DFT results

According to HSEsol, niningerite (MgS) has a calculated smallest direct gap of 4.855 eV.

According to PBE, LuNbO4 (space group Cmmm, no. 65) has a calculated smallest direct gap of 2.346 eV.

At the HSE03 level, geikielite (MgO3Ti) (space group R-3, no. 148) (at 2.5 GPa) shows a calculated smallest direct gap of 5.013 eV. In experiments on MgO3Ti (geikielite, R-3) at ambient pressure, the band gap is 3.7 eV.

At the optB88-vdW level, GeO8Ti3 (space group Cmmm, no. 65) ((010) in-plane biaxial strain of +1.2%) shows a calculated smallest direct gap of 1.403 eV.

According to PBE0@PBE, KLaO6Zr2 (space group P4/mmm, no. 123) (at 2.5 GPa) has a calculated smallest direct gap of 5.851 eV.

At the PBE+SOC level, GaIn2P3 (space group Imm2, no. 44) (+3.38% shear deformation between [010] and [100]) shows a calculated smallest direct gap of 0.862 eV.

According to HSE06@PBE, Ba3Nb2O9Sr (space group P-3m1, no. 164) ([0001] axis strained uniaxially by +2%) has a calculated smallest direct gap of 4.968 eV.

At the PBEsol level, an ultrathin sheet of Se2W shows a calculated smallest direct gap of 1.689 eV.

At the B3LYP+D3(BJ) level, HfSiO4 (space group P21) (-3% biaxial strain in the (001) plane, other dimensions held) shows a calculated smallest direct gap of 6.612 eV.

According to HSE06, ClInLiP (space group R3m, no. 160) (at 8 GPa) has a calculated smallest direct gap of 2.030 eV.

At the PBE+D3(BJ) level, Mo4S6SeTe (space group Pm, no. 6) shows a calculated smallest direct gap of 1.116 eV.

According to r2SCAN+D3(BJ), ordered Hg0.5Cd0.5S (space group P63mc, no. 186) has a calculated smallest direct gap of 0.628 eV.

According to PBEsol, ordered Cd0.5Zn0.5Te (space group R3m, no. 160) ((0001) in-plane biaxial strain of -1.5%) has a calculated smallest direct gap of 0.734 eV.

At the PBE+SOC level, rocksalt GeTe shows a calculated smallest direct gap of 0.208 eV.

At the HSE06 level, cubic perovskite O3PbSn (space group Pm-3m, no. 221) (at 3 GPa) shows a calculated smallest direct gap of 4.117 eV. Experiment gives O3PbSn (Fd-3m) at ambient pressure a band gap of 2.8 eV (powder, UV-vis diffuse reflectance).

At the B3PW91 level, rocksalt FK shows a calculated smallest direct gap of 8.781 eV. In experiments on FK (Fm-3m), the band gap is 10.9 eV (rocksalt, 80 K, direct, Γ15(3/2)-Γ1 interband threshold, optical absorption).